First-principles data

crystal	space group	case	functional	remark	result	observed
zincite (zinc(II) oxide)	-	P = 6 GPa	DFT (PBEsol)	-	K_0 173 GPa	ZnO (zincite, P63mc) at ambient pressure: bulk modulus 139.4 GPa (polycrystal, 298 K, adiabatic, 99% dense, ultrasonic interferometry)
HfTaNb2C4	I-4m2, No. 119	-	PW91	-	electronic density of states near the Fermi level (within about 0.2 eV) 0.305 states/eV per atom	-
rock-salt CaS	Fm-3m	at 4 GPa	PET-OMAD-S (machine-learned potential)	without LO-TO splitting	highest Γ-point phonon frequency 260 cm-1	CaS (Fm-3m) at ambient pressure: highest zone-centre phonon 229 cm⁻¹ (single crystal, infrared reflection)
bcc tantalum metal	-	-	DFT (PBEsol)	-	K_0 211 GPa	bulk modulus 192 GPa (bcc, Vinet fit, Ar pressure medium, high-pressure XRD)
TiAgAl2	P4/mmm, No. 123	-	EAM (force field)	doubtful: it relaxed to a cell whose proportions differ from the given one's by over 8%	Hill shear modulus 22.23 GPa; Hill-averaged Young's modulus 61.25 GPa; elastic constant C11 108.8 GPa; elastic constant C12 85.26 GPa; elastic constant C13 70.96 GPa; elastic constant C33 90.72 GPa	-
ordered AlP0.75As0.25	P-4m2, No. 115	-	DFT (PBEsol)	-	elastic constant C13 63.22 GPa; elastic constant C33 122.2 GPa; elastic constant C44 57.37 GPa; ν (Hill average) 0.274; Vickers hardness H_V from an empirical formula 6.667 GPa; longitudinal acoustic velocity (polycrystalline average) 7.227 km s⁻¹	-
HfAl2	P6/mmm, No. 191	-	PW91	-	volume per atom 17.8 A^3/atom	-
CsRb3Br4	Pm-3m	-	DFT (PBE)	-	K_0 11 GPa	-
Ga2AlP2N	I-4m2, No. 119	-	DFT-LDA	-	K_0 115 GPa	-
PdS (palladium(II) sulfide)	P63/mmc, No. 194	-	PET-OMat-S (machine-learned potential)	-	volume per atom 16.4 A^3/atom	PdS (P42/m): volume 17.07 Å³/atom (diffraction)
Sc2InN3	I4/mmm	+0.75% biaxial strain in the (001) plane	DFT (PBEsol)	doubtful	electron band mass 0.29 m0	-
HAlO2	Pmn21	-	r2SCAN+rVV10	-	volume per atom 7.0 A^3/atom	volume 7.05 Å³/atom (diffraction)